First-principles data

Q: What does r2SCAN+rVV10 give for tantalum(IV) selenide (TaSe$_{2}$) [C2/m]?
A: The average volume per atom is 22.1 A^3/atom.
When TaSe2 (P63/mmc) is measured, the volume is 21.58 Å³/atom (diffraction).